compound	symmetry	system	theory	remark	volume [Å³/atom]	measured
Ba3OTe2	P-3m1	-	DFT (PBEsol)	-	33.3	-
AuGePSe	R3m	-	HSE06 hybrid DFT	-	22.8	-
intermetallic ZrTiAg	I4mm	under uniaxial strain of -2% in the [100] direction	r2SCAN+D3(BJ)	-	18.6	-
magnesium tungsten selenide (MgWSe4)	P2/c	-	DFT (PBEsol)	-	23.1	-
barium nickel arsenide (BaNiAs)	P-6m2	-	r2SCAN meta-GGA	-	23.9	-
intermetallic TaPt5	Cmmm	-	r2SCAN meta-GGA	-	15.5	-
Al2GaBP4	P3m1	-	r2SCAN-L	-	18.2	-
intermetallic YAuZnIn	F-43m	-	DFT-LDA	-	19.2	-
Ga5P3As2	Cm	at 2 GPa	r2SCAN meta-GGA	-	20.7	-
In3VO4Cl4	Fmm2	-	HSE06+D3(BJ)	-	18.2	-
zinc-blende SrO	F-43m	-	rigid-ion Morse (force field)	-	23.2	SrO (Fm-3m): volume 17.19 Å³/atom (298 K, diffraction)
Al2B2P3As	P3m1	-	MACE-MPA-0 (machine-learned potential)	-	16.4	-
IO2F (iodyl fluoride)	Cc	+2% equibiaxial strain in (010)	PBEsol+D3(BJ)	doubtful: this method may have relaxed the cell to another structure than the given one	14.4	-
intermetallic Y3RuZn2	P4/mmm	-	r2SCAN meta-GGA	-	21.6	-
titanium gallium silicide (Ti4GaSi)	I422	-	BEEF-vdW	-	16.1	-
BeSe (beryllium selenide)	P42/mnm	under uniaxial strain of -2% in the [001] direction	GFN1-xTB (tight binding)	-	17.7	-
ZnPS3	R-3	-	rVV10	-	20.3	-
monoclinic yttrium(III) oxide	C2/m	under uniaxial strain of +1.5% in the [100] direction	r2SCAN meta-GGA	-	13.8	unstrained Y2O3 (Ia-3): volume 15.07 Å³/atom (298 K, diffraction)
niobium ruthenium arsenide (NbRuAs)	F-43m	-	DFT (PBEsol)	-	17.1	-
NbMoCu2Al4	P-4m2	-	r2SCAN meta-GGA	-	14.6	-
Mo2BSn	P63/mmc	-	PET-OMat-S (machine-learned potential)	-	15.2	-
lanthanum zinc silicide (LaZn3Si)	I4mm	-	r2SCAN meta-GGA	-	18.7	-
cesium rubidium bismuth fluoride (CsRb2BiF6)	R3	-1% equibiaxial strain in (0001)	PET-MAD-S 1.6 (machine-learned potential)	-	23.4	-
SrCaSc2As2O2	Pm	-	N12	-	21.0	-